DFT results

When the rhombohedral Al2O3(01-12)/rhombohedral AlF3(01-12) heterojunction is calculated with r²SCAN+rVV10 with HSE06 band edges, the valence-band offset (Al2O3 minus AlF3) is 2.19 eV and the conduction-band offset (Al2O3 minus AlF3) is -0.365 eV.

We ran r²SCAN+rVV10 with HSE06 band edges on Fm-3m TiN(100) on Fm-3m CaSe(100) (remark: this method failed a lab check: a barrier's change between two metals on one substrate) and found that its electron barrier height is 0.216 eV and its hole barrier height is 2.63 eV.

We ran HSE06 + SOC on the GaAs1−xPx (x = 0.0625)–In0.125Ga0.875As0.8125P0.1875 heterointerface, pseudomorphic on GaAs(001) and found that its conduction-band offset (In0.125Ga0.875As0.8125P0.1875 minus GaAs0.9375P0.0625) is -0.0734 eV, its valence-band offset (GaAs0.9375P0.0625 minus In0.125Ga0.875As0.8125P0.1875) is 0.0211 eV, its calculated Eg(GaAs0.9375P0.0625) is 1.35 eV and its calculated Eg(In0.125Ga0.875As0.8125P0.1875) is 1.30 eV.

When the cubic LiBr(100)/cubic PbS(100) heterojunction is calculated with r²SCAN+rVV10 with HSE06 band edges, the valence-band offset (LiBr minus PbS) is -2.59 eV and the conduction-band offset (LiBr minus PbS) is 3.10 eV.

We ran r²SCAN+rVV10 on tetragonal BiOI(001)/tetragonal SnO(001) and found that its work of separation W_sep is 0.308 J/m2, its shortest interfacial contact distance is 4.16 Å and its interface dipole potential is -0.193 eV.

When Be(0001) on BeO(10−10) (wurtzite structure) is calculated with r²SCAN+rVV10 (remark: this method failed a lab check: a work of adhesion's change between two substrates), the work of separation W_sep is 0.440 J/m2, the work of adhesion (capped at twice the metal surface energy) is 0.440 J/m2 and the equilibrium contact angle is 141 deg.

When AlZr2B2 (#187) is calculated with r2SCAN meta-GGA, the cell volume per atom is 14.5 Å³ per atom.

When Co2Re3Ta3B(11-21) (#189) is calculated with r2SCAN meta-GGA, the surface energy per unit area is 3.05 J/m2.

We ran r²SCAN+rVV10 on cubic NaBr(100)/monoclinic Ba2ZnO3(001) and found that its work of separation W_sep is 0.522 J/m2, its shortest interfacial contact distance is 2.38 Å and its interface dipole potential is 1.06 eV.

When Hf7ZrO16 (P-42m) is calculated with r2SCAN meta-GGA, the density ρ is 7.86 g/cm³, the energy above the convex hull of competing phases is 36 meV atom⁻¹ and the cohesive energy of the solid is 7.75 eV per atom.

When P-3m1 MgI2(01-11) on Im-3 IrP3(100) is calculated with r²SCAN+rVV10 with HSE06 band edges, the valence-band offset (MgI2 minus IrP3) is -2.10 eV and the conduction-band offset (MgI2 minus IrP3) is 1.34 eV.

We ran r²SCAN+rVV10 with HSE06 band edges on the TiN(001)–zircon-structured YPO4(100) interface and found that its electron barrier height is 2.42 eV.

We ran r²SCAN+rVV10 with HSE06 band edges on P4/mbm Mo3B2(201) on Fd-3m C(110) (remark: this method failed a lab check: a barrier's change between two metals on one substrate) and found that its electron barrier height is 4.28 eV and its hole barrier height is 1.03 eV.

We ran r²SCAN+rVV10 on a SnS2/WSSe van der Waals heterostructure and found that its interlayer binding energy is 15.0 meV/Å^2, its interlayer separation is 3.55 Å and its interface dipole energy is 0.0505 eV.

We ran r2SCAN meta-GGA on theta-copper dialuminide (#140) and found that its density ρ is 4.52 g/cm³, its energy above the convex hull of competing phases is 52 meV atom⁻¹, its cohesive energy of the solid is 3.85 eV per atom and its electronic density of states at the Fermi level N(EF) is 0.32 per eV per atom. Measurements on it find a density of 4.36 g/cm³ (θ).

We ran r2SCAN meta-GGA on Al3Ir2NiY3(11-21) (#189) (nonmagnetic calculation) and found that its surface energy per unit area is 1.43 J/m2.

When the HgxZn1−xTe (x = 0.3125)–MgSe heterointerface, pseudomorphic on Zn0.25Cd0.75Se(001) is calculated with HSE06 + SOC, the conduction-band offset (MgSe minus Hg0.3125Zn0.6875Te) is 0.402 eV, the valence-band offset (Hg0.3125Zn0.6875Te minus MgSe) is 1.96 eV, the calculated Eg(Hg0.3125Zn0.6875Te) is 1.11 eV and the calculated Eg(MgSe) is 3.47 eV.

We ran r2SCAN meta-GGA on Re2TaSi (#225) and found that its net magnetization is 0.00 Bohr magnetons per atom.

We ran r2SCAN meta-GGA on AlScLa2O6 (#87) and found that its cell volume per atom is 12.0 Å³ per atom.

We ran r²SCAN+rVV10 on P63/mmc Zr(10-10) on Fm-3m MgO(100), fit 2 and found that its shortest interfacial contact distance is 2.28 Å and its interface dipole potential is 2.19 eV.

When the (102) surface of ScRh4Si2 (Pnma) is calculated with r2SCAN meta-GGA, the vacuum work function is 3.94 eV.

When the cubic SrTiO3(100)/orthorhombic CaZrO3(010) heterojunction is calculated with r²SCAN+rVV10 with HSE06 band edges, the valence-band offset (SrTiO3 minus CaZrO3) is 0.520 eV and the conduction-band offset (SrTiO3 minus CaZrO3) is -1.78 eV.

We ran r²SCAN+rVV10 with HSE06 band edges on the tetragonal LaOCl(001)/tetragonal ThOSe(001) heterojunction and found that its valence-band offset (LaOCl minus ThOSe) is -2.08 eV and its conduction-band offset (LaOCl minus ThOSe) is 2.21 eV.

We ran r2SCAN meta-GGA on TiFeSb (F-43m) and found that its net magnetization is 0.33 Bohr magnetons per atom.

We ran r²SCAN+rVV10 with HSE06 band edges on cubic Al(110)/monoclinic MgV2O6(001) (remark: this method failed a lab check: a barrier's change between two metals on one substrate) and found that its electron barrier height is 0.521 eV and its hole barrier height is 3.46 eV.

We ran r2SCAN meta-GGA on MoWB (#69) and found that its net magnetization is 0.00 Bohr magnetons per atom.

We ran r²SCAN+rVV10 on Fm-3m NaCl(100) on P-4m2 Ga2AsP(001) [zincblende (100)] and found that its work of separation W_sep is 0.456 J/m2, its shortest interfacial contact distance is 2.91 Å and its interface dipole potential is -1.19 eV.

We ran r2SCAN meta-GGA on a-HfO2 with a PtSn overlayer (remark: a learned potential made the glass) and found that its Φm,vac (separated metal slab) is 4.34 eV and its unrelaxed work of adhesion is 0.583 J/m2.

When L12 trititanium aluminide is calculated with DFT (PBEsol), the bulk elastic modulus is 120 GPa. Measurements on Ti3Al (P63/mmc) find a bulk modulus of 113 GPa.

We ran r²SCAN+rVV10 on cubic V(100)/cubic GaSb(100), coincidence cell 2 (remark: this method failed a lab check: work of separation) and found that its work of separation W_sep is 2.89 J/m2.

When the GaN–InxAl1−xN (x = 0.1875) heterointerface, pseudomorphic on GaN(0001) is calculated with HSE06 + SOC, the conduction-band offset (In0.1875Al0.8125N minus GaN) is 0.309 eV, the calculated Eg(GaN) is 3.22 eV and the calculated Eg(In0.1875Al0.8125N) is 3.67 eV.

When the cubic ZnSe(110)/tetragonal SrBr2(001) heterojunction is calculated with r²SCAN+rVV10 with HSE06 band edges, the valence-band offset (ZnSe minus SrBr2) is 1.08 eV and the conduction-band offset (ZnSe minus SrBr2) is -2.08 eV.